formula & space group & theory & volume [Å^3/atom] & experiment \\
\hline
LaPt5 & P6/mmm & DFT-PBEsol & 18.3 & volume = 18.42 Å³/atom (diffraction) \\
3C-SiC & F-43m & PET-MAD-S 1.6+D3(BJ) (machine-learned potential) & 10.2 & volume = 10.35 Å³/atom (diffraction) \\
body-centered tetragonal zinc monoxide & - & MACE-MPA-0 (machine-learned potential) & 13.0 & ZnO (P63mc): volume = 11.90 Å³/atom (293 K, diffraction) \\
ε-cobalt monosilicide & - & PET-OMAD-S (machine-learned potential) & 10.5 & - \\
CdZn$_{2}$Te$_{2}$Se & #156 & DFT-PBE & 29.6 & - \\
Co$_{3}$Cu$_{2}$ & #71 & DFT-PBE & 11.3 & - \\
Cs$_{2}$PtC$_{2}$ & #164 & DFT-PBE & 30.2 & volume = 28.71 Å³/atom (diffraction) \\
Ga$_{12}$Te$_{9}$Se$_{2}$S & #157 & PET-MAD-S 1.6+D3(BJ) (machine-learned potential) & 28.5 & - \\